DFT results

GGA-PBEsol run on WK2O4 (space group C2/m), pressurized to 12 GPa finished: lattice parameter a = 11.60 Å, b-axis length = 5.505 Å, lattice constant c = 6.570 Å, volumetric mass density = 5.441 g/cm3, nearest-neighbor distance averaged over all atoms = 1.982 Å, minimum distance from O to its nearest neighbors = 1.768 Å; vs observed: WK2O4 (C2/m): a = 12.39, b = 6.105, c = 7.56 Å (crystal structure determination, on the paper's own axes); WK2O4 (monoclinic, C2/m) at ambient pressure: density = 4.208 g/cm³
AM05 run on SiGe (space group P1), at 5 GPa finished: average volume per atom = 18 Å^3/atom
r²SCAN run on Pb2GeSn (space group P3m1), pressurized to 2 GPa finished: D(E) averaged from about 0.2 eV below to about 0.2 eV above EF = 0.323 states/eV per atom
PET-OMat-S (machine-learned potential) run on AlGa5N6 (space group R3) finished: ΔHf = -0.7 eV atom⁻¹
GGA-PBEsol run on RhO2, sheet, -2% biaxial strain in its plane finished: lowest optical phonon frequency at Γ (imaginary shown as negative) = 477.7 1/cm
SevenNet-l3i5 (machine-learned potential) run on CaZn2Ga2 (space group P4/nmm) finished: lowest optical phonon frequency at Γ (imaginary shown as negative) = 34.25 1/cm
GGA-PBEsol run on GaPtLiCl6 (space group P-31c) finished: ΔHf = -0.9 eV atom⁻¹
GGA-PBEsol run on Co7PtGe7Si (space group Cm), -1% (010) biaxial strain (remark: doubtful) finished: D(E) averaged from about 0.4 eV below to about 0.4 eV above EF = 0.582 states/eV per atom
PBE+D3(BJ) run on orthorhombic V2O5 (space group Pmmn), pressurized to 1 GPa finished: lowest optical phonon frequency at Γ (imaginary shown as negative) = 66.44 1/cm, average high-frequency dielectric constant = 5.772, static refractive index n(0) averaged over directions = 2.402; vs observed: V2O5 (Pmmn) at ambient pressure: electronic permittivity = 4, refractive index = 2.42
PBE+D3(BJ) run on PtNbS2Se2 (space group P3m1) finished: average volume per atom = 20 Å^3/atom
vdW-DF2 run on CdI2-type MgI2 finished: lowest optical phonon frequency at Γ (imaginary shown as negative) = 61.21 1/cm
LDA run on Sn2O3 (space group Cmcm) finished: average volume per atom = 14 Å^3/atom
MACE-MPA-0 (machine-learned potential) run on AlGaIn2O6 (space group P-6m2), -0.75% (0001) biaxial strain finished: strain energy = 1.223 meV per atom, mean in-plane stress σ∥ (positive = tensile) = -2.282 GPa
MACE-MPA-0 (machine-learned potential) run on MoVTa (space group P3m1) (remark: without LO-TO splitting) finished: highest-frequency Γ mode without LO–TO splitting = 229 1/cm
GGA-PBEsol run on Cu2CdSnO4 (space group C2/m), +2% biaxial strain in the (001) plane finished: largest O–ligand distance in the first coordination shell = 2.279 Å, strain perpendicular to the (001) plane = -2.202 %
PBE+D3(BJ) run on CdCl2 (space group Fm-3m) finished: ΔHf = -1.0 eV atom⁻¹; vs observed: CdCl2 (R-3m): formation enthalpy = -391 kJ/mol (298 K, thermochemical tables)
GGA-PBE run on rock salt TiN finished: average volume per atom = 10 Å^3/atom; vs observed: volume = 9.49 Å³/atom (diffraction)
GGA-PBEsol run on GeSi3O8 (space group Cmmm), -1.5% biaxial strain in the (001) plane finished: mh* (harmonic average over directions) = 1.191 m₀, mean in-plane stress σ∥ (positive = tensile) = -8.104 GPa
MACE-MPA-0 (machine-learned potential) run on hexagonal La2O3 (space group P-3m1), uniaxial ε_[11-20] = +3%, ε⊥ = 0 finished: lowest optical phonon frequency at Γ (imaginary shown as negative) = 87.14 1/cm
GGA-PBE run on Pt7Cr6Y4 (space group R-3m) finished: ΔHf = -0.4 eV atom⁻¹
SevenNet-0 (machine-learned potential) run on HfSnSi2O8 (space group C2) (remark: without LO-TO splitting) finished: highest-frequency Γ mode without LO–TO splitting = 1104 1/cm
GGA-PBEsol run on CuIn2Al3O8 (space group Cm) finished: highest spin magnetic moment among all atomic sites = 0.073 Bohr magnetons
PBE+U run on ZnNiSi2O6 (space group C2/c) finished: average volume per atom = 11 Å^3/atom
vdW-DF run on TiNbS4 (space group P-6m2) finished: calculated VBM–CBM gap = 0.0 eV